formula, space group, system, functional, remark, result, experiment
CuRuO4, I4_1md, neutral oxygen vacancy (VO), DFT (r2SCAN), -, net moment change per monovacancy (ΔM_vac) 0.77 Bohr magnetons, -
ScMg2Zn, I4/mmm, -, DFT (r2SCAN), -, modulus of rigidity (G) 37 GPa; E 90 GPa, -
Sc3Ni7Si4, C2/m, -, DFT (r2SCAN), -, elongation of the crystal's equilibrium form 1; particle flatness (Wulff model) 1.05; fractional area of the dominant set of symmetry-equivalent faces on the Wulff polyhedron 27 %; average surface energy γ_avg of the Wulff particle 1.885 J m⁻²; formation energy E_f of 5 nm NPs -0.547 eV/atom; Wulff crystal sphericity 0.95, -
K3W2N5, I4_1, -, an optimally tuned hybrid with spin-orbit coupling, -, theoretical energy gap 3.6 eV, -
Y5Te7, C2/m, -, r2SCAN+rVV10, -, calculated density 5.56 g/cm^3; signed distance to the hull of all other phases (positive above) 12 meV/atom; energy of cohesion 4.94 eV/atom; electronic density of states at the Fermi level N(EF) 0.25 per eV per atom, -
Pt5AgSi, P4/mmm, compare: mixture, BEEF-vdW against the same mixture relaxed again, -, BEEF-vdW decomposition energy ΔEd (compound minus competing-phase mixture) 35 meV/atom, -
HfMoO4, C2/m, neutral oxygen vacancy (VO), DFT (r2SCAN), -, net moment change per monovacancy (ΔM_vac) 0.00 Bohr magnetons, -
Sr7Al12ZrO24Se2, Cm, -, DFT (r2SCAN), -, bulk modulus B 80 GPa, -
Tl3F5, Pnma, -, DFT (r2SCAN), -, magnetic moment 0.0 μB per atom, -
Y3Ni2In3, P-62m, "(10-10) surface, slab: large", DFT (r2SCAN), -, E_ads(O) from r2SCAN -2.19 eV, -
CaMoN2, P63/mmc, -, DFT (r2SCAN), -, bulk modulus B 235 GPa, -
Sc5SiTe4, I4/m, -, r2SCAN+rVV10, -, mean atomic volume 24 Å³/atom, -
ZrHg7As16, C2, -, r2SCAN+rVV10, -, formation energy from the elements 0.1 eV/atom, -
Ag2CdSiS4, I-4, -, r2SCAN+rVV10, -, theoretical energy gap 1.7 eV, "Ag2CdSiS4 (Pmn21): band gap 2.56 eV (powder, diffuse reflectance)"
Dy2MgTiO6, P2_1/c, -, DFT (r2SCAN), -, calculated density 7.29 g/cm^3; signed distance to the hull of all other phases (positive above) -6 meV/atom, -
Mg2GaSbN4, Pmn2_1, -, a search for surface states (r2SCAN+rVV10), may differ on a face or cut of like energy, theoretical surface electronic gap from a semilocal exchange-correlation functional 1.73 eV, -
Hf5Sn2, Cmcm, -, DFT (r2SCAN), -, bulk modulus B 111 GPa, -
B19 MoIr, -, dilute-limit Al incorporation, DFT (r2SCAN), -, dilute heat of solution of Al -0.60 eV; solution energy of Al referenced to its chemical potential at saturation 0.79 eV; misfit volume of Al 0.7 Å^3, -
CaTi2N3, Immm, -, revTPSS, -, calculated density 4.16 g/cm^3; electronic density of states at the Fermi level N(EF) 0.39 per eV per atom, -
Cd4BeTe5, P3m1, -, r2SCAN+rVV10, -, magnetic moment 0.0 μB per atom, -
Ge2Te3, P-31m, -, r2SCANh, -, formation energy from the elements 0.0 eV/atom, -
NaNi4Zn8, I4/mmm, "(111) surface, no spin", DFT (r2SCAN), -, γ_surf 1.3 J m⁻², -
HfTe3, P21/m, (10-3) surface, r2SCAN+rVV10, -, work function φ 4.9 eV, -
BaSi2O2N2, Pbcn, -, "PBEsol ΔSCF, scaled to measurement", -, estimated lowest 4f→5d absorption energy of Ce³⁺ 3.39 eV, -
δ-AuSn, P63/mmc, (21-30) surface, DFT (r2SCAN), -, work function φ 4.4 eV, -
Y16TaMo15O48, P-1, (112) slab, r2SCAN+U, -, γ_surf 1.5 J m⁻², -
Cu2Cd Laves phase, P63/mmc, "(0001) surface, slab: large", DFT (r2SCAN), -, E_ads(S) from r2SCAN -1.79 eV, -
Ce3PuO8, Cmmm, -, DFT (r2SCAN), -, theoretical energy gap 1.0 eV, -
Ti3InC, Cmcm, no spin, DFT (r2SCAN), -, formation energy from the elements -0.6 eV/atom, -
Sc3RhO6, R-3, -, hybrid DFT (HSE06), -, theoretical energy gap 3.9 eV, -
Bi2O2Te, I4/mmm, -, r2SCAN+rVV10, -, mean atomic volume 20 Å³/atom, -
Mn3Nb(PO4)6, R3, -, DFT (r2SCAN), -, calculated density 3.26 g/cm^3; signed distance to the hull of all other phases (positive above) 43 meV/atom; energy of cohesion 5.31 eV/atom; electronic density of states at the Fermi level N(EF) 0.39 per eV per atom, -